Computed values

[PW91] rhombohedral FeCo3S8 in R-3, no. 148: D(E) averaged from about 0.4 eV below to about 0.4 eV above E_F = 0.433 states/eV per atom, spin polarisation near the Fermi level = 60.31 %, max. atomic spin moment m_s = 0.840 μ_B
[LDA] tetragonal NbN in I41md, no. 109: average volume per atom = 10 Å^3/atom [experimental value: NbN (Fm-3m): volume 10.57 Å³/atom (diffraction)]
[GFN1-xTB (tight binding)] GaAs in P63/mmc: Debye temperature from elastic constants = 200.3 K [experimental value: GaAs (zincblende, F-43m): Debye temperature 344 K (300 K)]
[PET-OMat-S (machine-learned potential)] Co3NiGeSi3 in R3: lowest q = 0 optical phonon frequency ν_opt (minus sign if imaginary) = 156.5 1/cm
[rev-vdW-DF2] orthorhombic InAgO in Pma2, no. 28, +0.8% [010] uniaxial strain: longest In bond length in the first coordination shell = 2.173 Å, mean transverse strain ε_trans = -0.366 %
[GGA-PBEsol] hexagonal In2GaAlO6 in P-6m2, no. 187, +2.4% (0001) biaxial strain: average volume per atom = 12 Å^3/atom
[HSE06@PBE] tetragonal GeWO5 in I4mm, no. 107, at p = 8 GPa: calculated electronic band gap = 3.7 eV
[GGA-PBE] MgLu in Pm-3m, on the lattice of MgDy: D(E) averaged from about 0.2 eV below to about 0.2 eV above E_F = 1.016 states/eV per atom, mean magnitude of the group velocity on the Fermi surface = 4.391 10⁵ m/s
[GGA-PBEsol] HfZrTaSe6, 2D sheet: D(E) averaged from about 0.2 eV below to about 0.2 eV above E_F = 0.323 states/eV per atom
[r²SCAN] Sb2Ge3O9, 2D sheet, uniaxial strain of +0.5% in the sheet plane, transverse to the shortest primitive vector: in-plane transverse strain = 0.121 %
[PET-OMat-S (machine-learned potential)] orthorhombic NbMo in Cmmm, no. 65, +3% (100) biaxial strain (remark: without LO-TO splitting): highest-frequency Γ mode without LO–TO splitting = 208 1/cm
[PET-OMAD-S (machine-learned potential)] tetragonal HfTaC2 in P4/mmm, no. 123, at p = 5 GPa (remark: without LO-TO splitting): highest-frequency Γ mode without LO–TO splitting = 652 1/cm
[GGA-PBEsol] cubic ZrTa in Pm-3m, no. 221: formation energy from the elements = 0.2 eV/atom
[r²SCAN] monoclinic ordered Sn0.25Si0.75 in Cm, no. 8: D(E) averaged from about 0.4 eV below to about 0.4 eV above E_F = 0.121 states/eV per atom
[GGA-PBEsol] monoclinic ScIn3Al2N6 in Cm, no. 8, strained +1.2% in shear between [100] and [010]: strain energy = 0.351 meV/atom, shear stress τ = 0.699 GPa
[GGA-PBEsol] tetragonal ordered GaP0.5As0.5 in P-4m2, no. 115: electron effective mass m* = 0.07 mₑ
[PET-MAD-S 1.6 (machine-learned potential)] HfNi6Ge3Si3 in P-6m2, -1.5% biaxial strain in the (0001) plane: strain energy = 5.560 meV/atom, average in-plane normal stress (+ tensile, − compressive) = -4.906 GPa
[revTPSS] tetragonal TiNbNi4Al2 in P4/mmm, no. 123: D(E) averaged from about 0.2 eV below to about 0.2 eV above E_F = 0.848 states/eV per atom
[GGA-PBE] tetragonal KAg2NbS4 in I-42m, no. 121: bulk modulus K = 32 GPa
[GGA-PBE] tetragonal CuZnO2 in P4/nmm, no. 129: D(E) averaged from about 0.2 eV below to about 0.2 eV above E_F = 0.307 states/eV per atom
[GGA-PBEsol] rhombohedral YOF in R-3m, no. 166: calculated minimum vertical band gap = 4.944 eV [experimental value: band gap 7.2 eV (powder)]
[r²SCAN] monoclinic PbSn9 in C2, no. 5: average volume per atom = 28 Å^3/atom
[SevenNet-l3i5 (machine-learned potential)] Cu3S2Se in P-6m2, -2.4% uniaxial strain along [0001]: strain energy = 4.246 meV/atom, uniaxial normal stress (compression negative) = -3.150 GPa
[LDA] orthorhombic TiZr2Ta5Si4 in Cmm2, no. 35: average volume per atom = 16 Å^3/atom